Calculated properties

crystal, space group, system, functional, remark, result, experiment
wurtzite gallium nitride, "P6₃mc, no. 186", -, PBEsol, -, elastic modulus C33 383.2 GPa; elastic modulus C44 92.19 GPa; Poisson's ratio (Hill) 0.259; Vickers hardness predicted by an empirical model 16.34 GPa; v_L (polycrystal) 7.377 km s⁻¹; v_t (polycrystal) 4.205 km s⁻¹, "C33 = 390 GPa (wurtzite, 298 K), C44 = 105 GPa (wurtzite), Poisson's ratio = 0.183 (298 K), microindentation hardness = 10.2 GPa (wurtzite), longitudinal speed of sound = 8 km/s (wurtzite), transverse speed of sound = 4.44 km/s (from the single-crystal elastic constants)"
Fe₂OS, "R3̄m, no. 166", -, vdW-DF, not the ground state, E_form -0.68 eV per atom, -
hcp Ir, P63/mmc, +1% biaxial strain in the (0001) plane, PET-MAD-S 1.6 (machine-learned potential), without LO-TO splitting, highest optical phonon frequency at Γ 203 1/cm, -
HfS₈Ti₂Zr, "Pm, no. 6", -3.6% isotropic strain within the (001) plane, GFN1-xTB (tight binding), doubtful: it relaxed to a cell whose proportions differ from the given one's by over 8%, CBM effective mass 5.33 m_e, -
Ag₉Sn₅, "P3m1, no. 156", -, PET-OMAD-S (machine-learned potential), without LO-TO splitting, highest optical phonon frequency at Γ 170 1/cm, -
Mo₃Se₃Te₅W, "Pm, no. 6", +1.5% isotropic strain within the (001) plane, r²SCAN, -, calculated E_gap 0.00 eV, -
In₆N₅P, "P31m, no. 157", -, PBEsol, doubtful, isotropic shear modulus μ (Hill approximation) 45.99 GPa; polycrystalline Young's modulus (Hill) 122.2 GPa; elastic modulus C11 183.1 GPa; elastic modulus C12 94.48 GPa; elastic modulus C13 77.18 GPa; elastic modulus C33 204.8 GPa, -
ordered Cd₀.₅Mg₀.₅, "P6̄m2, no. 187", in the CdZn lattice, PBE, -, θ_D from the mean sound velocity 271.5 K, -
Al₂CoTi, "R3m, no. 160", -, PET-OMat-S (machine-learned potential), -, bulk modulus 105 GPa, -
AlGaO₃, "Cm, no. 8", +4.5% uniaxial strain parallel to [100], PBE, -, calculated lowest direct band-gap energy E_dir 2.903 eV, "AlGaO3 (alloy, R-3c): band gap = 6.45 eV (film, XPS energy-loss onset)"
AlAsBN, "P3m1, no. 156", in the AlBNP lattice, revTPSS, -, average DOS within approximately ±0.2 eV of the Fermi level 0.173 states/eV per atom, -
HfPtS4, P2/m, -2.4% biaxial strain in the (100) plane, PBE+D3(BJ), -, largest S–ligand distance in the first coordination shell 2.518 Å; perpendicular strain ε_⊥ along the (100) normal 2.014 %, -
MgSe₂Sn, "P4/mmm, no. 123", -, MACE-MPA-0 (machine-learned potential), -, isotropic shear modulus μ (Hill approximation) 21.88 GPa; polycrystalline Young's modulus (Hill) 57.40 GPa; elastic modulus C11 78.97 GPa; elastic modulus C12 44.39 GPa; elastic modulus C13 30.22 GPa; elastic modulus C33 89.43 GPa, -
Co₃FeMnNi₃, "P4̄m2, no. 115", -, r²SCAN, -, net spin moment 1.75 μB per atom, -
ordered Mg₀.₅Zn₀.₅O, "P3m1, no. 156", under 2.5 GPa, MACE-MPA-0 (machine-learned potential), -, atomic volume 12.0 A^3/atom, -
Al₂NbNi, "I4̄m2, no. 119", [110]–[001] shear strain: +4.5%, PBEsol, -, calculated E_gap 0.00 eV, -
ClCsO₃, "R3m, no. 160", -, HSE06, -, calculated lowest direct band-gap energy E_dir 7.094 eV, -
Mo₆Ta, "Fmmm, no. 69", -, EAM (force field), -, frequency of the lowest Γ-point optical mode (negative values denote imaginary frequencies) 60.53 1/cm, -
w-boron nitride, "P6₃mc, no. 186", +2% isotropic strain within the (0001) plane, r²SCAN, -, strain-induced change in total energy 15.44 meV/atom; mean biaxial stress (tension positive) 20.07 GPa, -
Mo₂N₆Nb₃Zr, "P3m1, no. 156", +1.2% isotropic strain within the (0001) plane, PBE, -, atomic volume 11.1 A^3/atom, -
BiSbSeTe₂, -, isolated sheet, PBE, doubtful, electron affinity (EA) 4.87 eV, -
tin disulfide, -, "isolated sheet, biaxially strained in plane by +0.75%", PBE, -, average nearest-neighbor distance 2.605 Å; out-of-plane distance between the outermost atoms 2.939 Å; minimum first-shell distance around Sn 2.605 Å; largest Sn–ligand distance in the first coordination shell 2.605 Å, -
gallium antimonide, "F4̄3m, no. 216", in the InSb lattice, PBEsol, without LO-TO splitting, highest optical phonon frequency at Γ 166 1/cm, "unstrained GaSb (zinc blende, F-43m): highest zone-centre phonon = 225.6 cm⁻¹ (Raman scattering)"
KS, P63/mmc, -, GW (G₀W₀@PBEsol), -, calculated lowest direct band-gap energy E_dir 3.628 eV, -
δ-AuSn, -, -1% uniaxial strain parallel to [11̄00], PBE, -, "average DOS within approximately ±0.2 eV of the Fermi level 0.337 states/eV per atom; mean Fermi speed 11.23 10⁵ m/s; strain-induced change in total energy 0.068 meV/atom; uniaxial stress (+ tensile, − compressive) -0.181 GPa", -
AuLiN₂Pb, "P4̄m2, no. 115", -, PBE, -, average DOS within approximately ±0.2 eV of the Fermi level 0.274 states/eV per atom, -
Al₅As₃GaP₃, "P3m1, no. 156", -, CHGNet 0.3.0 (machine-learned potential), -, atomic volume 22.0 A^3/atom, -
HgSnTe₃Zn, "Imm2, no. 44", -, HSE06@PBE, -, calculated lowest direct band-gap energy E_dir 1.006 eV, -
Al2B2N3Sb, P-6m2, -, r2SCAN+rVV10, doubtful: two programs disagree under rev-vdW-DF2, c 9.507 Å, -
GeSi7, P-4m2, -, GFN1-xTB (tight binding), without LO-TO splitting, highest optical phonon frequency at Γ 440 1/cm, -
ordered In₀.₅Sc₀.₅N, "R3m, no. 160", -, TPSS, doubtful: it includes the strain energy of another functional's geometry, energy relative to the ordered P4̄m2 structure -2.147 meV/atom, -
silica, "C2, no. 5", -0.75% isotropic strain within the (001) plane, BKS (force field), -, strain-induced change in total energy 0.781 meV/atom; mean biaxial stress (tension positive) -0.953 GPa, -